Sr₂Pd₂Ag₃ (C2/m); DFT-r2SCAN (remark: metallic, and in good metals electrons carry most of the heat); Pugh ratio (K/G): 3.54; longitudinal sound velocity v_L: 3.39 km s⁻¹; transverse speed of sound: 1.53 km s⁻¹; average sound velocity: 1.73 km s⁻¹; Debye temperature (Θ_D): 182 K; minimum lattice thermal conductivity: 0.45 W/mK
V₆WSi (Pm3̄); DFT-r2SCAN; V/N: 13.5 Å³/atom
Tl₂Te₃ (Cc); r²SCAN + SOC; SOC-induced valence-band spin splitting: 170 meV; magnitude of the conduction-band spin splitting: 120 meV
HfNi₂Si₃ (I4/mmm); DFT-r2SCAN (remark: metallic, and in good metals electrons carry most of the heat); Pugh ratio (K/G): 1.72; longitudinal sound velocity v_L: 6.43 km s⁻¹; transverse speed of sound: 3.68 km s⁻¹; average sound velocity: 4.09 km s⁻¹; Debye temperature (Θ_D): 508 K; minimum lattice thermal conductivity: 1.3 W/mK
FeCoGa₂ (P4/mmm); DFT-r2SCAN; nearest-neighbour bond length d(Co–Ga): 2.47 Å; nearest-neighbour bond length d(Fe–Ga): 2.57 Å
V₂Se₃ (P1̄); DFT-r2SCAN; T_Curie: 332 K; magnetic transition temperature from mean-field theory (MFT): 729 K; paramagnetic Curie temperature θ_p: 686 K; magnon bandwidth: 349 meV; spin-wave stiffness: 237 meV Å²; exchange stiffness parameter: 3.8 pJ/m
TiFe2Rh (F-43m); DFT-r2SCAN; unscreened plasma energy of the conduction electrons: 3.33 eV; lowest plasmon frequency: 12.11 eV; percentage of solar radiation absorbed by an opaque slab: 39 %; visible transmittance T_vis at a film thickness of 10 nm: 17 %; average interband contribution to Im(ε) in the 800–2500 nm range: 47
Sr₂Cu₂In (Cmmm); DFT-r2SCAN; avg. Bader vol. (Sr): 20.6 Å³; avg. Bader vol. (Cu): 24.2 Å³; avg. Bader vol. (In): 40.8 Å³
Sc₆Rh₅ (Immm); DFT-r2SCAN; C11: 190 GPa; C12: 78.9 GPa; C13: 105 GPa; C22: 236 GPa; C23: 71.3 GPa; C33: 190 GPa
In₄Sb₃Se (I4̄2m); r²SCAN+rVV10; absorption cross section per particle volume (C_abs/V) for a small sphere immersed in water, 400 to 700 nm: 7.4 μm²/μm³; absorption cross section per particle volume (C_abs/V) for a small sphere immersed in water, 700 to 1350 nm: 7.8 μm²/μm³
YIrPtSi₂ (P4/nmm); DFT-r2SCAN; number of 3p electrons per silicon atom in filled states: 2.9; mean energy of the filled silicon 3p states measured from the Fermi level: -4.51 eV
Cd₂SiO₄ (Fddd); DFT-r2SCAN; electron effective mass along the c axis: 0.29 m0; effective mass of electrons along the crystallographic a axis: 0.34 m0; electron effective mass along [010]: 0.35 m0
BeMoN₂ (P6₃mc); DFT-r2SCAN; modulus of the molybdenum nuclear quadrupole coupling e²Qq/h: 2.87 MHz; highest Mo NQR frequency: 0.860 MHz
CsLiUCl5 (C2/c); r²SCAN+U; ΔE_hull: 41 meV/atom; density: 3.34 g cm⁻³
AuGeTeO6 (C2/c); DFT-r2SCAN; antiferromagnetic ordering temperature: 58 K; magnetic transition temperature from mean-field theory (MFT): 141 K; paramagnetic Curie temperature θ_p: -134 K; magnon bandwidth: 86 meV; maximum spin wave speed c_max: 84 km s⁻¹; magnon velocity (minimum): 16 km s⁻¹
LaNi₂Cu (R3̄m); DFT-r2SCAN; number of 5d electrons per lanthanum atom in filled states: 2.6; mean energy of the filled lanthanum 5d states measured from the Fermi level: -2.80 eV; number of 4f electrons per lanthanum atom in filled states: 0.3; mean energy of the filled lanthanum 4f states measured from the Fermi level: -1.97 eV; number of 3d electrons per nickel atom in filled states: 8.9; mean energy of the filled nickel 3d states measured from the Fermi level: -1.77 eV
CsNa2Fe3(P2O7)2Cl (C2/c); DFT-HSE06; computed VBM–CBM gap: 4.24 eV
BiS₂ (C2/m); r²SCAN+rVV10; first-order pressure coefficient of the electronic gap: -34.7 meV/GPa; computed band gap volume deformation potential: 1.15 eV; computed derivative of the smallest direct gap with respect to ln V: 0.44 eV; bulk modulus under hydrostatic loading: 33.1 GPa [experimental value: bulk modulus = 35.5 GPa (monoclinic high-pressure phase, powder XRD in diamond anvil cell)]
SrLaMgTaO₆ (F4̄3m); DFT-r2SCAN; nearest-neighbour bond length d(Ta–O): 1.97 Å; nearest-neighbour bond length d(Mg–O): 2.01 Å; nearest-neighbour bond length d(La–O): 2.81 Å; nearest-neighbour bond length d(Sr–O): 2.81 Å
CaCoRhGe₂ (I4̄m2); DFT-r2SCAN; nearest-neighbour bond length d(Co–Ge): 2.39 Å; nearest-neighbour bond length d(Rh–Ge): 2.39 Å; nearest-neighbour bond length d(Ca–Ge): 3.16 Å
TcC₅O₅Br (Pnma); r²SCAN+rVV10; V/N: 16.4 Å³/atom
Hf₃AuN (Cmcm); DFT-r2SCAN; C44: 90.3 GPa; C55: 101 GPa; C66: 95.6 GPa
CrPdAl₂ (P4/mmm); DFT-r2SCAN; Drude plasma frequency: 4.26 eV; Fermi velocity v_F (rms): 6.27 ×10⁵ m/s; ρ·λ: 17.6 ×10⁻¹⁶ Ω m²; minimum plasma frequency: 2.73 eV; largest principal plasma frequency: 4.85 eV; best-axis ρλ: 13.8 ×10⁻¹⁶ Ω m²
delta-Ni₅Ga₃; DFT-r2SCAN; Ni 3d partial density of states at the Fermi level per eV per Ni atom: 0.57; Ga 4s partial density of states at the Fermi level per eV per Ga atom: 0.029; Ga 4p partial density of states at the Fermi level per eV per Ga atom: 0.24